Simulation summary

Formula & Space group & Case & Theory & Calculated energy band gap [eV] & lab value \\
\hline
Co4PtNi8 & C2/m & (110) surface, 9.6 Å film & HSE & 0.00 & - \\
germanium(IV) sulfide & P2$_1$/c & - & HSE06+D3(BJ) & 3.44 & GeS2 (phase not stated): band gap = 3.4 eV \\
Y3CuAl3Ge2 & P-62m & - & HSE & 0.00 & - \\
strontium palladium gallium silicide (SrPd$_2$GaSi) & P4/nmm & - & HSE & 0.00 & - \\
chalcopyrite zinc germanium arsenide & I$\bar{4}$2d & - & HSE & 1.02 & band gap = 1.15 eV \\
Nb2VAu & P4/mmm & (110) surface, 11.4 Å film & HISS & 0.00 & - \\
Zr3Ir & I-42m & - & HSE & 0.00 & band gap = 0 eV (a metal, no gap) \\
AuAgCu$_2$ intermetallic & Pmmm & (110)-oriented surface, film 6.6 angstroms in thickness & HSE & 0.00 & - \\
MnNi$_5$Zn$_6$ intermetallic & Immm & - & HISS & 0.00 & - \\
LaPdZn2Si & Imm2 & - & HSE & 0.00 & - \\
W4Mo3 & C2/m & - & HSE & 0.00 & - \\
cesium thallium chloride (Cs$_2$Tl$_3$Cl$_5$) & C2/m & (100)-oriented surface, film 13.3 angstroms in thickness & HISS & 4.31 & - \\
rubidium potassium phosphide RbK5P2 & P3m1, No. 156 & - & GGA-PBEsol & 0.19 & - \\
rubidium tin indium chloride (RbSnInCl$_6$) & P312 & (11$\bar{2}$0)-oriented surface, film 10.6 angstroms in thickness & HSE & 4.16 & - \\
TeAsI & P2$_1$/m & 2D form, 3L & GW (G0W0@r2SCAN) & 1.61 & - \\
Rh$_2$Pt intermetallic & I4/mmm & (110)-oriented surface, film 9.5 angstroms in thickness & HSE12 & 0.00 & - \\
In$_4$NP$_2$As & Cm & - & r²SCAN & 0.00 & - \\
strontium nickel fluoride (SrNi$_2$F$_6$) & C2/m & - & TM & 2.58 & - \\
2H-WTe2 & P63/mmc & sheet, 2 layers & HSE & 1.41 & WTe2 (6-layer polytype, Pmn21): band gap = 0.03 eV (film, doped, 2 layers, 10 K, ARPES) \\
NbIr & - & (101) film, about 9 Å thick, with Ta for the outermost Nb & HISS & 0.00 & - \\
cadmium mercury zinc sulfide (CdHgZnS$_3$) & P2$_1$ & - & GGA-PBEsol & 0.77 & - \\
Au3In3Sb & R-3 & (10-11) surface, 13.2 Å film & HSEsol & 0.00 & - \\
MnFe3Co & Cmmm & (010) surface, 9.9 Å film & PBEsol+DMFT & 0.00 & - \\
CdZnSi$_2$As$_4$ & I$\bar{4}$ & - & HSE & 1.70 & - \\